First-principles data

DFT-LDA gives LaB6 (space group Pm-3m) an electronic DOS in a window of about ±0.2 eV centered on the Fermi energy of 0.125 states/eV per atom.

HSE12s predicts that Rb3CrTe4 (space group I-43m) (-1% biaxial strain in the (001) plane) has a magnetic moment per atom of 0.12 μB per atom.

TM predicts that tetragonal AgNiZrSi2 (space group I-4m2) has an electronic DOS in a window of about ±0.2 eV centered on the Fermi energy of 0.324 states/eV per atom.

r²SCAN0 gives SeO2Cl2 (space group Fdd2) a calculated direct band gap of 5.119 eV.

DFT (PBEsol) gives PbCd3S4 (space group Pm) a frequency of the lowest Γ-point optical mode (negative values denote imaginary frequencies) of 23.59 cm⁻¹.

PET-OMat-S (machine-learned potential) gives TiNbCo5Al (space group Pmm2) an enthalpy of formation of -0.30 eV atom⁻¹.

rev-vdW-DF2 predicts that orthorhombic SnAsSe (space group Pnna) has a hole eff. mass (directional harmonic avg.) of 0.517 m₀.

r2SCAN meta-GGA predicts that tetragonal Ga3Mn5 (space group I4/mcm) has a calculated energy gap of 0.00 eV.

r2SCAN meta-GGA predicts that orthorhombic AlW5Ti6 (space group Immm) (+1.5% uniaxial strain parallel to [100]) has a cell parameter a of 4.615 angstrom, a unit cell dimension b of 6.285 angstrom, a unit-cell parameter c of 13.32 angstrom, a crystallographic density D_x of 10.60 g cm⁻³, a mean distance to the closest neighbouring atom of 2.670 angstrom and a shortest Al–X distance (X in the first shell) of 2.805 angstrom.

MACE-MPA-0 (machine-learned potential) predicts that trigonal Cu7CdO8 (space group P3m1) has a frequency of the lowest Γ-point optical mode (negative values denote imaginary frequencies) of 21.30 cm⁻¹.

DD-r²SCANH gives hexagonal indium(II) sulfide (space group P63/mmc) a calculated direct band gap of 2.193 eV. In the lab, InS (orthorhombic, Pnnm) shows a smallest direct gap of 2.58 eV (single crystal, 10 K, optical absorption).

DFT (PBEsol) gives cubic NbTaCs6S8 (space group P-43m) a CBM effective mass of 0.86 m₀.

mBEEF predicts that trigonal NbSi2O6 (space group P-31m) has a volume per atom of 9.1 Å³/atom.

BLYP gives Mg5Sc3 (space group I4/mmm) (remark: doubtful: it includes the strain energy of another functional's geometry) an enthalpy of formation of -0.03 eV atom⁻¹.

DFT (PBEsol) gives Mg2LaBiO6 (space group R3) (R3 order with 62% unlike pairs) a calculated energy gap of 0.24 eV.

MACE-MPA-0 (machine-learned potential) predicts that NbCo3Ge2 (space group P63/mmc) has a K_0 of 216 GPa.

DFT (PBEsol) gives tetragonal Al2Mn (space group P4/mmm) a stiffness matrix element C12 of 8.58 GPa, a stiffness matrix element C13 of 46.17 GPa, a stiffness matrix element C33 of 307.1 GPa, a stiffness matrix element C44 of 76.65 GPa, a largest local magnetic moment (spin contribution) of 1.390 μB and a Poisson's ratio (Hill) of 0.212.

DFT (PBEsol) gives tetragonal Al2Co2AuFeTi2 (space group P-4m2) (ε_biax = -1.5% in the (001) plane) a cell parameter a of 3.950 angstrom, a unit-cell parameter c of 6.582 angstrom, a crystallographic density D_x of 8.414 g cm⁻³, a mean distance to the closest neighbouring atom of 2.517 angstrom, a shortest Al–X distance (X in the first shell) of 2.505 angstrom and a d_max from Al to its first coordination shell of 3.010 angstrom.

AM05 gives monoclinic Bi3Co2MnS6 (space group C2/m) an electronic DOS in a window of about ±0.4 eV centered on the Fermi energy of 0.540 states/eV per atom, a spin polarization near the Fermi level of -39.90 % and a largest local magnetic moment (spin contribution) of 2.215 μB.

revTPSS gives rhombohedral MgGaInO4 (space group R3m) (+1.6% biaxial strain in (0001), no Poisson relaxation) a strain energy per atom of 5.860 meV atom⁻¹ and an average of the two in-plane principal stresses (tension taken as positive) of 5.504 GPa.

DFT (PBEsol) predicts that tetragonal Al2NaAgTe4 (space group I-4) (constrained to the AgCuAl2Te4 lattice) has a calculated energy gap of 2.00 eV.

r2SCAN meta-GGA predicts that tetragonal K4Cd4As2BiSb (space group I4mm) has a calculated energy gap of 0.43 eV.

SevenNet-l3i5 (machine-learned potential) predicts that cubic TiMg6O8 (space group Fm-3m) has a volume per atom of 10.3 Å³/atom.

SevenNet-l3i5 (machine-learned potential) gives orthorhombic Co2MnCrZr2 (space group Cmcm) (ε_biax = +1.5% in the (100) plane) a strain energy per atom of 5.292 meV atom⁻¹ and an average of the two in-plane principal stresses (tension taken as positive) of 3.841 GPa.